{"compound": "monoclinic molybdenum diarsenide", "space_group": "#12", "system": "+2% (010) biaxial strain", "measured": "unstrained MoAs2 (C2): volume 16.77 Å³/atom (diffraction)", "method": "PET-MAD-S 1.6 (machine-learned potential)", "volume [Å³/atom]": 17.6}
{"compound": "tetragonal Ti2NbMn3", "space_group": "#123", "method": "PET-OMat-S (machine-learned potential)", "lowest optical phonon at the zone centre (negative if imaginary) [cm⁻¹]": 96.18}